Computed values

[r2SCAN] Pt5Al3 [Pbam, No. 55], Pt-site Ag (next to 5 Al and 7 Pt), substituted fraction x = 1/20: a = 5.432 angstrom, unit-cell parameter b = 10.80 angstrom, unit-cell parameter c = 3.984 angstrom, average bond length at the dopant site (12 nearest neighbors) = 2.791 angstrom, volume change per atom = 0.507 %
[HSE06] rock-salt quicklime [Fm-3m, No. 225], Ca-site Ru, substituted fraction x = 1/16: a = 4.755 angstrom, average bond length at the dopant site (6 nearest neighbors) = 2.299 angstrom, volume change per atom = -2.684 %
[r2SCAN] Zr2Si2TeSe [P4mm, No. 99], Si-site Ge, substituted fraction x = 1/8: a = 3.642 angstrom, unit-cell parameter c = 9.482 angstrom, average bond length at the dopant site (8 nearest neighbors) = 2.718 angstrom, volume change per atom = 0.287 %
[r2SCAN] Zr2MoB6 [P6/mmm, No. 191]: a = 5.362 angstrom, unit-cell parameter c = 3.524 angstrom, ρ = 6.497 g cm⁻³, average nearest-neighbor distance = 2.010 angstrom, shortest interatomic distance = 1.760 angstrom
[r2SCAN] Cd5ZnS4Se2 [Pmm2]: a = 4.137 angstrom, unit-cell parameter b = 12.52 angstrom, unit-cell parameter c = 5.892 angstrom
[HSE06] GaPSSe3 [P1, No. 1], S-site Te, substituted fraction x = 1/6: a = 5.866 angstrom, unit-cell parameter b = 5.930 angstrom, unit-cell parameter c = 6.187 angstrom, average bond length at the dopant site (2 nearest neighbors) = 2.516 angstrom, volume change per atom = 1.897 %
[r2SCAN] pyrochlore indium germanate, In-site Si, substituted fraction x = 1/8: a = 9.743 angstrom, average bond length at the dopant site (2 nearest neighbors) = 1.730 angstrom, volume change per atom = 0.149 %
[PBEsol] SnO (stannous oxide) [P212121, No. 19], O-site F (site 2 of 2), substituted fraction x = 1/16: a = 4.861 angstrom, unit-cell parameter b = 5.414 angstrom, unit-cell parameter c = 11.51 angstrom, average bond length at the dopant site (3 nearest neighbors) = 2.345 angstrom, volume change per atom = -0.538 %
[r2SCAN] MnAu2Ag [I-4m2]: a = 4.027 angstrom, unit-cell parameter c = 8.335 angstrom
[r2SCAN] SrMgAgZn [R3m, No. 160]: a = 4.689 angstrom, unit-cell parameter c = 16.36 angstrom
[r2SCAN+D3(BJ)] NbWS4 [Cm, No. 8]: a = 12.22 angstrom, unit-cell parameter b = 3.255 angstrom, unit-cell parameter c = 5.650 angstrom, ρ = 6.061 g cm⁻³, average nearest-neighbor distance = 2.416 angstrom, β (conventional cell) = 98.97 °
[r2SCAN] fcc iridium [Fm-3m, No. 225], substitutional Re atom, 1.85% Re-doped: a = 3.844 angstrom, average bond length at the dopant site (12 nearest neighbors) = 2.694 angstrom, volume change per atom = -0.001 %
[r2SCAN] Zr5Te4 [I4/m, No. 87]: a = 10.86 angstrom, unit-cell parameter c = 3.880 angstrom; vs experiment: a = 10.766, c = 3.842 Å (293 K, diffraction)
[r2SCAN+rVV10] GeAs2Te4 [R-3m, No. 166], Te-site Cl (6-fold site), substituted fraction x = 1/16: a = 4.095 angstrom, unit-cell parameter c = 40.28 angstrom, average bond length at the dopant site (6 nearest neighbors) = 3.013 angstrom, volume change per atom = 0.359 %
[r2SCAN] In3AlAs4 [Pm, No. 6], Al-site Cd (site 1 of 2), substituted fraction x = 1/4: a = 8.528 angstrom, unit-cell parameter b = 4.281 angstrom, unit-cell parameter c = 11.96 angstrom, average bond length at the dopant site (4 nearest neighbors) = 2.640 angstrom, volume change per atom = 1.154 %
[HSE06] Zn4SSe2Te [R3m, No. 160]: a = 4.064 angstrom, unit-cell parameter c = 39.83 angstrom, ρ = 5.064 g cm⁻³, average nearest-neighbor distance = 2.447 angstrom, shortest interatomic distance = 2.352 angstrom
[r2SCAN] Nb2WMo4 [R3m], V substituting for Mo (next to 4 Mo and 4 Nb), 1 in 16: a = 4.503 angstrom, unit-cell parameter c = 19.34 angstrom, average bond length at the dopant site (8 nearest neighbors) = 2.742 angstrom, volume change per atom = -0.492 %
[r2SCAN] La2Ag3CuAl4 [P-4m2, No. 115]: a = 4.415 angstrom, unit-cell parameter c = 10.66 angstrom
[PBEsol] Sr2Au4Zn3Ga [C222, No. 21]: a = 6.443 angstrom, unit-cell parameter b = 6.478 angstrom, unit-cell parameter c = 9.975 angstrom
[PBEsol] CoFe [Pm-3m]: a = 2.798 angstrom, ρ = 8.705 g cm⁻³, average nearest-neighbor distance = 2.423 angstrom, shortest interatomic distance = 2.423 angstrom; vs experiment: a = 2.85 Å (simple cubic), density 8.2 g/cm³ (wairauite)
[r2SCAN] CoCu4 [R-3m, No. 166]: a = 2.507 angstrom, unit-cell parameter c = 31.27 angstrom, ρ = 9.166 g cm⁻³, average nearest-neighbor distance = 2.507 angstrom, shortest interatomic distance = 2.507 angstrom
[r2SCAN] Hf5Ge3 [P63/mcm], Ti substituting for Hf (8-fold site), 10% Ti: a = 7.921 angstrom, unit-cell parameter c = 5.483 angstrom, average bond length at the dopant site (8 nearest neighbors) = 2.760 angstrom, volume change per atom = -1.806 %
[r2SCAN] LaCuZr2N4 [P21/m, No. 11]: a = 3.330 angstrom, unit-cell parameter b = 11.24 angstrom, unit-cell parameter c = 5.763 angstrom
[r2SCAN] Ba3CaRu2O9 [P-3m1, No. 164], Ru-site Cu, 16.7% Cu-doped: a = 5.808 angstrom, unit-cell parameter c = 7.177 angstrom, average bond length at the dopant site (6 nearest neighbors) = 2.055 angstrom, volume change per atom = 1.519 %